{"formula": "TlSnSbBr6", "sg": "P312, trigonal", "case": "-2.4% biaxial strain in the (0001) plane", "xc": "DFT-HSE06", "volume per atom [Å³/atom]": 39.0}
{"formula": "KTlAu2I4", "sg": "I222, orthorhombic", "case": "-2.4% biaxial strain in the (010) plane", "xc": "DFT-r2SCAN", "volume per atom [Å³/atom]": 38.5}
{"formula": "PtAs2", "sg": "Pa-3, cubic", "xc": "SevenNet-0 (machine-learned potential)", "volume per atom [Å³/atom]": 18.5, "measured": "volume 17.71 Å³/atom (diffraction)"}
{"formula": "Fe4Ge", "sg": "I4/m, tetragonal", "case": "spins parallel", "xc": "DFT-PBEsol", "volume per atom [Å³/atom]": 11.3}
{"formula": "Zr2N2O", "sg": "I4/mmm, tetragonal", "case": "+1% biaxial strain in the (100) plane", "xc": "DFT-PBEsol", "volume per atom [Å³/atom]": 17.7}
{"formula": "In5AlP5Sb", "sg": "Pmm2, orthorhombic", "xc": "GFN1-xTB (tight binding)", "volume per atom [Å³/atom]": 26.5}
{"formula": "ZrIrSi", "sg": "P-62m, hexagonal", "xc": "MACE-MPA-0 (machine-learned potential)", "volume per atom [Å³/atom]": 16.2}
{"formula": "BaPtAl2", "sg": "Cmcm, orthorhombic", "xc": "PET-OMat-S (machine-learned potential)", "volume per atom [Å³/atom]": 24.6}